Calculated properties

We ran PET-MAD-S 1.6 (machine-learned potential) on Ca4AlBi (space group #99) and found that its lowest optical phonon at the zone centre (negative if imaginary) is 72.24 cm⁻¹.

We ran SevenNet-l3i5 (machine-learned potential) on Ba2SnPbO6 (space group #87) and found that its lowest optical phonon at the zone centre (negative if imaginary) is 13.63 cm⁻¹.

When NbN (space group #109) is calculated with PET-OMat-S (machine-learned potential), the lowest optical phonon at the zone centre (negative if imaginary) is 201.7 cm⁻¹.

We ran DFT-PBE on GaAlSb2 (space group #160) (+0.5% isotropic strain within the (0001) plane) and found that its lowest optical phonon at the zone centre (negative if imaginary) is 45.78 cm⁻¹.

When Al4P3N (space group #215) is calculated with GFN1-xTB (tight binding), the lowest optical phonon at the zone centre (negative if imaginary) is 122.2 cm⁻¹.

We ran DFT-PBEsol on LuF3 (space group #164) and found that its lowest optical phonon at the zone centre (negative if imaginary) is 144.1 cm⁻¹, its mean electronic relative permittivity is 2.413, its long-wavelength refractive index (mean over directions) is 1.553 and its birefringence (extraordinary less ordinary index) is 0.000. Experimentally, LuF3 (Pnma) has an electronic permittivity of 2.453 (along c, 295 K, polarized infrared reflectance) and a refractive index of 1.525 (at 589 nm, only one index listed).

When RuPtCuAl3 (space group #47) is calculated with PET-OMAD-S (machine-learned potential), the lowest optical phonon at the zone centre (negative if imaginary) is -61.60 cm⁻¹.

We ran MACE-MPA-0 (machine-learned potential) on La2TiFeO6 (space group #123) and found that its lowest optical phonon at the zone centre (negative if imaginary) is -100.9 cm⁻¹.

We ran MACE-MPA-0 (machine-learned potential) on ZrHf2O6 (space group #21) (at the lattice parameters of GeHf2O6) and found that its lowest optical phonon at the zone centre (negative if imaginary) is -167.0 cm⁻¹.

We ran PET-OMat-S (machine-learned potential) on WCoAl10 (space group #148) and found that its lowest optical phonon at the zone centre (negative if imaginary) is 99.06 cm⁻¹.

When Sr3HfTi2O9 (space group P-3m1) is calculated with DFT-PBEsol (remark: doubtful), the lowest optical phonon at the zone centre (negative if imaginary) is 36.86 cm⁻¹.

We ran DFT-PBE on Ni3ZnO4 (space group #223) and found that its lowest optical phonon at the zone centre (negative if imaginary) is -279.0 cm⁻¹.